Calculations on PbSrBa2S4 in P2/m (in the Ba2SrCaS4 lattice) with r²SCAN yield a Debye temperature derived from elastic moduli of 262.5 K.
Calculations on MnAu7 in I4/mmm with SevenNet-l3i5 (machine-learned potential) yield a Debye temperature derived from elastic moduli of 109.4 K.
With HSE, we obtain for CdH2F4 in Fddd a Debye temperature derived from elastic moduli of 333.4 K.
With HSE, we obtain for YCd2SrTe4 in P2/m a Debye temperature derived from elastic moduli of 165.1 K.
With PET-MAD-S 1.6 (machine-learned potential), we obtain for InGa4P2As3 in Imm2 a Debye temperature derived from elastic moduli of 332.1 K.
With vdW-DF, we obtain for HfPd2O6 in P-31m a Debye temperature derived from elastic moduli of 491.7 K.
Calculations on Ga2InZnBa in Imm2 with HSE yield a Debye temperature derived from elastic moduli of 259.6 K.
Calculations on AgSrAs in P-6m2 with GGA-PBEsol yield a Debye temperature derived from elastic moduli of 256.1 K. In experiments on AgSrAs (P63/mmc), the Debye temperature is 220 K (single crystal, calorimetric, low-temperature Cp/T fit with T^3 and T^5 terms).